First-principles data

Calculations on SiGe (space group P-3m1) with MACE-MPA-0 (machine-learned potential) yield a cell volume per atom of 21.8 Å^3/atom.

With PBE, we obtain for Pr2CrSbAs (space group P63/mmc) a cell volume per atom of 26.9 Å^3/atom.

Calculations on nickel disilicide (NiSi$_2$) (space group Fm-3m) with r2SCAN yield a cell volume per atom of 13.0 Å^3/atom. Measurements on NiSi2 (Fm-3m) find a volume of 13.17 Å³/atom (diffraction).

With BLYP, we obtain for CsBiO$_3$ (space group Pm-3m) a cell volume per atom of 19.0 Å^3/atom.